{"compound": "Fr2CdH4", "space_group": "I4/mmm", "method": "HISS", "remark": "without LO-TO splitting", "highest-frequency Γ mode without LO–TO splitting [cm-1]": 1114}
{"compound": "AlTa2W", "space_group": "P4_2/mmc", "method": "PET-OMAD-S (machine-learned potential)", "remark": "without LO-TO splitting", "highest-frequency Γ mode without LO–TO splitting [cm-1]": 317}
{"compound": "Hf2Se8SnZr", "space_group": "P3m1", "method": "r2SCAN+D3(BJ)", "remark": "without LO-TO splitting", "highest-frequency Γ mode without LO–TO splitting [cm-1]": 267}
{"compound": "BiGaO2S", "space_group": "P4mm", "method": "r2SCAN+D3(BJ)", "remark": "without LO-TO splitting", "highest-frequency Γ mode without LO–TO splitting [cm-1]": 529}
{"compound": "SrCaMg4In2Sn2", "space_group": "Amm2", "method": "PET-MAD-S 1.6 (machine-learned potential)", "remark": "without LO-TO splitting", "highest-frequency Γ mode without LO–TO splitting [cm-1]": 256}
{"compound": "BeCd2S4Zn", "space_group": "R3m", "method": "DFT-PBEsol", "remark": "without LO-TO splitting", "highest-frequency Γ mode without LO–TO splitting [cm-1]": 602}
{"compound": "O9Sr3Ti2Zr", "space_group": "P-3m1", "method": "DFT-PBEsol", "remark": "without LO-TO splitting", "highest-frequency Γ mode without LO–TO splitting [cm-1]": 845}
{"compound": "MoP", "space_group": "Cmcm", "method": "HISS", "remark": "without LO-TO splitting", "highest-frequency Γ mode without LO–TO splitting [cm-1]": 476, "observed": "MoP (P-6m2): highest zone-centre phonon = 409 cm⁻¹ (single crystal, Raman at room temperature)"}
{"compound": "AgGaSeTe", "space_group": "Cc", "system": "at 1.5 GPa", "method": "DFT-r2SCAN", "remark": "without LO-TO splitting", "highest-frequency Γ mode without LO–TO splitting [cm-1]": 239}
{"compound": "ClF3H2Na2", "space_group": "Pm", "method": "DFT-PBEsol", "remark": "without LO-TO splitting", "highest-frequency Γ mode without LO–TO splitting [cm-1]": 2054}
{"compound": "HfYB4", "space_group": "Pmmm", "method": "DFT-PBEsol", "remark": "without LO-TO splitting", "highest-frequency Γ mode without LO–TO splitting [cm-1]": 805}
{"compound": "Br2Li4NNa", "space_group": "R-3m", "method": "MACE-MPA-0 (machine-learned potential)", "remark": "without LO-TO splitting", "highest-frequency Γ mode without LO–TO splitting [cm-1]": 669}